Simulation summary

Formula, Space group, System, Functional, Remark, Result, observed
ordered Ti0.5Zr0.5C, P4/mmm, -, DFT (PBE), -, density 5.768 g cm⁻³; average nearest-neighbor distance 2.266 Å; lattice constant a 3.219 Å; c-axis length 4.533 Å; mean Ti-site bond distance (CN = 6) 2.273 Å, -
chloromagnesite (MgCl2), -, -, rev-vdW-DF2, -, density 2.379 g cm⁻³; average nearest-neighbor distance 2.506 Å; lattice constant a 3.631 Å; c-axis length 17.45 Å; mean Mg-site bond distance (CN = 6) 2.506 Å, "density 2320 kg/m³ (hexagonal, 298 K), a = 3.595, c = 17.59 Å (diffraction)"
InAl2F9, P4/mmm, -, DFT (PBEsol), doubtful, density 3.363 g cm⁻³; lattice constant a 3.852 Å; mean In-site bond distance (CN = 6) 1.988 Å, -
Ti2TaRu3, P4/mmm, -, DFT (PBEsol), -, density 11.02 g cm⁻³; average nearest-neighbor distance 2.654 Å; lattice constant a 3.071 Å; c-axis length 9.262 Å; mean Ta-site bond distance (CN = 14) 2.868 Å, -
MnPdNi6, P4/mmm, -, DFT (PBEsol), -, density 9.556 g cm⁻³; average nearest-neighbor distance 2.479 Å; lattice constant a 3.546 Å; c-axis length 7.098 Å; mean Pd-site bond distance (CN = 12) 2.534 Å, -
Pb2ZnSTe2, P3m1, -, DFT (PBE), -, density 5.889 g cm⁻³; average nearest-neighbor distance 2.800 Å; lattice constant a 4.156 Å; c-axis length 14.46 Å; mean Pb-site bond distance (CN = 4) 3.191 Å, -
Li2AuAl3O6, C2/m, -, DFT (PBE), -, density 5.086 g cm⁻³; average nearest-neighbor distance 1.895 Å; lattice constant a 14.25 Å; cell length b 2.917 Å; c-axis length 6.660 Å; β (conventional cell) 113.8 deg, -
ScBN2, P-6m2, -, rev-vdW-DF2, -, density 3.175 g cm⁻³; average nearest-neighbor distance 1.857 Å; lattice constant a 3.216 Å; c-axis length 4.891 Å; mean Sc-site bond distance (CN = 3) 1.857 Å, -
LiFeNO4, Pnma, -, DFT (PBEsol), not the ground state, density 3.691 g cm⁻³; average nearest-neighbor distance 1.555 Å; lattice constant a 9.772 Å; cell length b 5.777 Å; c-axis length 4.488 Å; mean N-site bond distance (CN = 4) 1.402 Å, -
ordered Sc0.5Al0.5N, R-3m, -, DFT (PBE), -, density 4.158 g cm⁻³; average nearest-neighbor distance 2.137 Å; lattice constant a 3.047 Å; c-axis length 29.78 Å; mean Al-site bond distance (CN = 6) 2.102 Å, -
ordered Cd0.5Zn0.5S0.75Se0.25, P3m1, -, DFT (PBE), -, density 4.619 g cm⁻³; average nearest-neighbor distance 2.446 Å; lattice constant a 4.046 Å; c-axis length 13.46 Å; mean Cd-site bond distance (CN = 4) 2.564 Å, -
C15 Laves phase BaPt2, -, -, DFT (PBEsol), -, density 14.25 g cm⁻³; average nearest-neighbor distance 2.951 Å; lattice constant a 7.892 Å; mean Pt-site bond distance (CN = 6) 2.790 Å, a = 7.904 Å (MgCu2 type)
TaNb2C3, C2/m, "C2/m chemical order, 50% hetero-pairs", DFT (r2SCAN), -, density 9.965 g cm⁻³; average nearest-neighbor distance 2.234 Å; lattice constant a 11.98 Å; cell length b 3.107 Å; c-axis length 7.588 Å; β (conventional cell) 108.1 deg, -
K2SeO, P63mc, -, DFT (LDA), -, density 3.216 g cm⁻³; average nearest-neighbor distance 2.340 Å; lattice constant a 4.618 Å; average distance from the K site to its first coordination shell 3.002 Å, -
GeBi2Se2Te2, R-3m, -, DFT (PBEsol), -, density 7.810 g cm⁻³; average nearest-neighbor distance 2.896 Å; lattice constant a 4.124 Å; c-axis length 39.13 Å; mean Bi-site bond distance (CN = 6) 3.165 Å, -
Sr2ZrPbO6, P4/mmm, -, DFT (PBE), -, density 6.273 g cm⁻³; average nearest-neighbor distance 2.269 Å; lattice constant a 4.232 Å; c-axis length 8.419 Å; mean Zr-site bond distance (CN = 6) 2.097 Å, -
TiCrC2, P4/mmm, -, DFT (PBE), -, density 5.466 g cm⁻³; average nearest-neighbor distance 2.085 Å, -
RbFe2Bi2, I4/mmm, ferromagnetic (110) sheets with alternating magnetization, DFT (PBEsol), -, density 8.210 g cm⁻³; average nearest-neighbor distance 2.827 Å, -
GaAs, P63/mmc, -, DFT (PBEsol), -, density 6.328 g cm⁻³; average nearest-neighbor distance 2.669 Å; lattice constant a 3.710 Å; c-axis length 6.368 Å; shortest interatomic distance involving Ga 2.669 Å, "GaAs (phase not stated): density 5317 kg/m³, or 5.317 g/cm³ (4 K)"
FeGa3, P42/mnm, -, DFT (r2SCAN), -, density 7.090 g cm⁻³; average nearest-neighbor distance 2.352 Å; lattice constant a 6.186 Å; c-axis length 6.489 Å; mean Fe-site bond distance (CN = 9) 2.447 Å, "a = 6.267, c = 6.56 Å (tetragonal, powder XRD)"
ordered ZrS1.5Te0.5, P3m1, -, PBE+D3(BJ), -, density 4.817 g cm⁻³; average nearest-neighbor distance 2.626 Å; lattice constant a 3.594 Å; c-axis length 12.52 Å; mean Zr-site bond distance (CN = 6) 2.661 Å, -
LuCrO3, Pnma, -, DFT (PBE), not the ground state, density 8.396 g cm⁻³; average nearest-neighbor distance 2.037 Å; lattice constant a 5.547 Å; cell length b 7.540 Å; c-axis length 5.200 Å; mean Lu-site bond distance (CN = 8) 2.393 Å, "a = 5.502, b = 7.481, c = 5.179 Å (orthorhombic perovskite (GdFeO3 type), 295 K, Pnma setting, neutron powder diffraction, on the paper's own axes)"
PbIn2O4, Ama2, -, DFT (PBEsol), -, density 6.516 g cm⁻³; average nearest-neighbor distance 2.080 Å; lattice constant a 8.777 Å; cell length b 10.15 Å; c-axis length 5.728 Å; mean In-site bond distance (CN = 4) 2.060 Å, -
Fe3Co2Pd, Cmmm, -, DFT (PBE), -, density 8.735 g cm⁻³; average nearest-neighbor distance 2.477 Å; lattice constant a 4.030 Å; cell length b 11.96 Å; c-axis length 3.090 Å; mean Pd-site bond distance (CN = 14) 2.718 Å, -
In4AlSb5, R3m, -, DFT (PBE), -, density 5.170 g cm⁻³; average nearest-neighbor distance 2.815 Å; lattice constant a 4.633 Å; c-axis length 56.77 Å; mean Al-site bond distance (CN = 4) 2.767 Å, -
ordered K1.5Na0.5SeO3, P-3, -, DFT (r2SCAN), -, density 3.190 g cm⁻³; average nearest-neighbor distance 2.035 Å; lattice constant a 5.958 Å; c-axis length 6.675 Å; mean Se-site bond distance (CN = 3) 1.704 Å, -
Ta3Ru2Al3, Pmm2, -, DFT (PBE), -, density 10.81 g cm⁻³; average nearest-neighbor distance 2.670 Å; lattice constant a 3.193 Å; cell length b 4.479 Å; c-axis length 8.869 Å; mean Ta-site bond distance (CN = 14) 2.934 Å, -
MoAl2B2, Imm2, -, DFT (PBEsol), -, density 4.602 g cm⁻³; average nearest-neighbor distance 2.024 Å; lattice constant a 3.182 Å; cell length b 7.080 Å; c-axis length 5.495 Å; mean Mo-site bond distance (CN = 4) 2.301 Å, -
HfSiO4, P63mc, -, DFT (PBEsol), -, density 3.240 g cm⁻³; average nearest-neighbor distance 1.677 Å; lattice constant a 5.815 Å; c-axis length 9.472 Å; mean Hf-site bond distance (CN = 4) 1.931 Å, "HfSiO4 (hafnon, zircon type, I41/amd): density 7 g/cm³"
GeScGaSe4, I-4m2, -, DFT (PBE), -, density 5.149 g cm⁻³; average nearest-neighbor distance 2.690 Å; lattice constant a 5.458 Å; c-axis length 10.89 Å; mean Sc-site bond distance (CN = 6) 2.718 Å, -
AgH2OCl, Cmcm, -, DFT (PBEsol), -, density 4.061 g cm⁻³; average nearest-neighbor distance 1.497 Å; lattice constant a 7.751 Å; cell length b 8.396 Å; c-axis length 8.109 Å; mean Ag-site bond distance (CN = 2) 2.386 Å, -
SnZr3Ge4, P-43m, -, DFT (PBEsol), -, density 4.991 g cm⁻³; average nearest-neighbor distance 2.639 Å; lattice constant a 6.102 Å; mean Zr-site bond distance (CN = 4) 2.637 Å, -